Compound & Symmetry & Case & Method & Remark & Result & experiment \\
\hline
monoclinic BaPS$_3$ & No. 14 & - & revPBE & - & m$_e$* 1.23 m₀ & - \\
cubic magnesium zirconium fluoride (MgZrF$_6$) & No. 225 & at 10 GPa & GGA-PBE & without LO-TO splitting & highest phonon wavenumber at q = 0 (without LO–TO splitting) 731 1/cm & - \\
InAlO3 & Cm & +1.6% biaxial strain in the (010) plane, other dimensions held & GGA-PBEsol & - & m$_e$* 0.25 m₀ & - \\
Na4BaS2Cl2 & P4/mmm & - & PET-MAD-S 1.6 (machine-learned potential) & without LO-TO splitting & highest phonon wavenumber at q = 0 (without LO–TO splitting) 320 1/cm & - \\
orthorhombic lead hafnium tin oxide (Pb$_2$HfSnO$_6$) & No. 25 & - & GGA-PBE & - & formation enthalpy -1.98 eV per atom & - \\
W5Co3Pt2 & P4/mmm & +3% shear strain between [001] and [100] & PET-OMat-S (machine-learned potential) & - & strain energy E$_s$ 6.432 meV atom⁻¹; σ$_{shear}$ 4.858 GPa & - \\
cadmium tin oxide (CdSn$_3$O$_4$) & - & 2D form, +2% uniaxial strain in its plane, at right angles to a shortest lattice vector & LDA & doubtful & reciprocal of the direction-averaged inverse hole effective mass 3.178 m₀ & - \\
monoclinic SnSi$_2$O$_6$ & No. 5 & -0.8% biaxial strain in the (001) plane & rigid-ion Morse (force field) & doubtful: it relaxed to a cell whose proportions differ from the given one's by over 8% & strain energy E$_s$ 0.374 meV atom⁻¹; average of the two in-plane principal stresses (tension taken as positive) -0.484 GPa & - \\
PbHfS3 & Pnma & -1.5% uniaxial strain along [010] & GGA-PBEsol & - & volume per atom 22.6 Å^3/atom & unstrained PbHfS3 (Pnma): volume 23.40 Å³/atom (diffraction) \\
rhombohedral Ta$_2$WCo$_9$ intermetallic & No. 160 & - & GGA-PBE & - & computed band gap 0.00 eV & - \\
CdZnSe2 & Pmc21 & - & HSE & - & computed min. direct gap 1.460 eV & CdZnSe2 (alloy, F-43m): band gap 2.1 eV (experimental value quoted from Adachi's 2009 compilation) \\
rhombohedral hafnium zirconium nitride (Hf$_3$Zr$_2$N$_5$) & No. 166 & -0.75% biaxial strain in the (0001) plane & MACE-MPA-0 (machine-learned potential) & - & volume per atom 11.8 Å^3/atom & - \\
orthorhombic In$_4$Ga$_4$As$_7$Sb & No. 38 & -1.6% uniaxial strain along [100] & GGA-PBEsol & - & longest center-to-vertex distance in the Ga coordination polyhedron 2.594 Å; average transverse strain 0.422 % & - \\
orthorhombic lanthanum scandium aluminum oxide (La$_2$ScAl$_3$O$_9$) & No. 65 & - & GGA-PBE & - & formation enthalpy -3.15 eV per atom & - \\
tetragonal Gd$_{12}$Fe$_2$In$_3$ intermetallic & No. 139 & - & PBE+U & - & maximum spin magnetic moment on a single atom 7.080 μ_B & - \\
rhombohedral Pb$_4$S$_3$Se & No. 166 & -2% biaxial strain in the (0001) plane & PBE0 & - & computed band gap 0.86 eV & - \\